Calculated properties

Calculations on the palladium niobium sulfide PdNb2S6 (space group C2/m, monoclinic) (+1.2% equibiaxial strain in (010)) with r²SCAN+D3(BJ) yield a maximum first-shell bond length around palladium of 2.349 angstrom and a lattice strain perpendicular to the (010) planes of -0.275 %.

Calculations on Ca2MnSbO6 (space group C2/m) with AK13 (remark: not the ground state) yield a harmonic mean of the directional hole effective masses of 1.375 mₑ and a max. atomic spin moment m_s of 3.794 μB.

Calculations on Ir8Ag (space group I4/mmm) with PBEsol yield an electronic density of states near the Fermi level (within about 0.2 eV) of 1.114 states/eV per atom.

Calculations on VSi7C8 (space group P3m1, trigonal) with PET-OMat-S (machine-learned potential) yield an enthalpy of formation of -0.18 eV/atom.

Calculations on Ta (space group Fm-3m) with CHGNet 0.3.0 (machine-learned potential) (remark: doubtful: the cell is unstable against strain in DFT) yield an elastic stiffness constant C11 of 110.5 GPa, an elastic stiffness constant C12 of 141.7 GPa and an elastic stiffness constant C44 of 34.03 GPa.

With r2SCAN, we obtain for cadmium cyanamide (space group R-3m, rhombohedral) a cell length a of 3.556 angstrom, a c of 14.58 angstrom, a density ρ of 4.754 g/cm³ and an average nearest-neighbour interatomic distance of 1.517 angstrom. As measured, it has a = 3.532, c = 14.555 Å (diffraction).

Calculations on Hf5C4As (space group Immm) with r²SCAN+D3(BJ)-ATM yield an electronic density of states near the Fermi level (within about 0.2 eV) of 0.154 states/eV per atom.

Calculations on the lead cadmium tin selenide PbCdSnSe3 (space group Imm2, orthorhombic) with r2SCAN (remark: doubtful: the gap is so narrow that the bands may be crossed or inverted) yield a calculated energy band gap of 0.12 eV.

Calculations on Lu2YAlO6 (space group R-3) (on the lattice of La2YAlO6) with HSE06 yield a calculated energy band gap of 5.29 eV.

Calculations on the mercury gallium oxide Hg3Ga2O6 (space group R-3c, rhombohedral) with r2SCAN yield a calculated minimum direct energy gap of 1.816 eV.

With PBEsol, we obtain for Al5As3Se3 (space group Pmm2, orthorhombic) (at 2 gigapascals) (remark: doubtful) a m_e* of 0.30 mₑ.

With r²SCAN+rVV10, we obtain for Cs2SnClBr5 (space group I4mm, tetragonal) an enthalpy of formation of -1.70 eV/atom.

Calculations on MnRhPtNi (space group Pmmm) with PBEsol yield a density ρ of 13.26 g/cm³, an average nearest-neighbour interatomic distance of 2.605 angstrom, a cell length a of 3.613 angstrom, a b of 3.754 angstrom, a c of 3.801 angstrom and a mean bond length between the Mn site and its 12 nearest neighbours of 2.633 angstrom.

Calculations on Sb4Te3 (space group R-3m, rhombohedral) (-2.25% equibiaxial strain in (0001)) with SevenNet-l3i5+D3(BJ) (machine-learned potential) yield a volume of 30.6 Å³/atom. Experiment gives unstrained Sb4Te3 (R-3m) a volume of 31.50 Å³/atom (293 K, diffraction).

Calculations on the magnesium copper indium telluride MgCuInTe3 (space group Cm, monoclinic) with PBEsol (remark: without LO-TO splitting) yield an ω_max(Γ) of 257 cm^-1.

With optB86b-vdW, we obtain for TiVSTe3 (space group P3m1, trigonal) (lattice fixed to that of TiTaSTe3) an electronic density of states near the Fermi level (within about 0.2 eV) of 0.667 states/eV per atom, an electron spin polarization in an energy window around E_F of 50.95 % and a max. atomic spin moment m_s of 1.378 μB.

With r2SCAN, we obtain for ordered Mg0.2Cd0.8S0.2Te0.8 (space group I-4m2, tetragonal) a harmonic mean of the directional hole effective masses of 0.290 mₑ, a Voigt–Reuss–Hill shear modulus of 14.37 GPa, an E_VRH of 38.82 GPa, an elastic stiffness constant C11 of 68.03 GPa and an elastic stiffness constant C12 of 25.78 GPa.

Calculations on Nb2GaAl3 (space group R-3m) with HSE06 yield a bulk modulus K of 152 GPa.

Calculations on ordered Zr0.5Ti0.5PdSi (space group R3m, rhombohedral) (+1.6% equibiaxial strain in (11-20)) with PET-OMat-S (machine-learned potential) yield a strain energy of 6.417 meV/atom and an average in-plane stress (σ_xx + σ_yy)/2 (tensile > 0) of 3.539 GPa.

Calculations on TaRuPd4 intermetallic (space group F-43m, cubic) (lattice fixed to that of TaRuNi4) with LDA yield a calculated energy band gap of 0.00 eV.

With r2SCAN, we obtain for GeRhF6 (space group R-3) an electronic density of states near the Fermi level (within about 0.2 eV) of 0.384 states/eV per atom, an electron spin polarization in an energy window around E_F of 100 % and a max. atomic spin moment m_s of 0.848 μB.

Calculations on Sr3LiPd3 intermetallic (space group Cmcm, orthorhombic) (applied [010]–[100] shear of +5.4%) with HSE06 yield an electronic density of states near the Fermi level (within about 0.4 eV) of 0.353 states/eV per atom, a strain energy of 5.066 meV/atom and a shear stress component of 1.160 GPa.

Calculations on the nickel gallium oxide NiGaO3 (space group P63/mmc, hexagonal) (lattice fixed to that of MnGaO3) with SCAN+rVV10 yield an electronic density of states near the Fermi level (within about 0.2 eV) of 0.268 states/eV per atom, an electron spin polarization in an energy window around E_F of 100 % and a max. atomic spin moment m_s of 1.153 μB.

With HSE06, we obtain for Hf6GeAs2 (space group P-6, hexagonal) a calculated energy band gap of 0.00 eV.

Calculations on the copper tin antimonide CuSnSb2 (space group I-42d, tetragonal) (at 1.5 gigapascals) with r2SCAN yield an electronic density of states near the Fermi level (within about 0.2 eV) of 0.494 states/eV per atom.

With SOGGA, we obtain for Rh3AgCu4 intermetallic (space group Cm, monoclinic) (remark: doubtful: it includes the strain energy of another functional's geometry) an enthalpy of formation of 0.15 eV/atom.

Calculations on Nb3WMo3 intermetallic (space group Fmm2, orthorhombic) (-1.5% uniaxial deformation along [010]) with MACE-MPA-0 (machine-learned potential) yield a volume of 16.7 Å³/atom.

With HLE17, we obtain for a sheet of indium(III) chloride (lattice fixed to that of InBr3) an ionization potential of 10.08 eV.

Calculations on UOS (space group P4/nmm) with r2SCAN (remark: doubtful) yield a bulk modulus K of 143 GPa.

With vdW-DF2, we obtain for CrIn2Se2S2 (space group Imma, orthorhombic) (FM ordering) a net magnetization of 0.47 μ_B/atom.

Calculations on SiSe2 (space group Ibam) (at 6 GPa) with rev-vdW-DF2 yield a median energy of optical excitations of 5.114 eV.

With HSE06, we obtain for the indium aluminum arsenide In6AlAs7 (space group R3m, rhombohedral) a calculated minimum direct energy gap of 0.612 eV.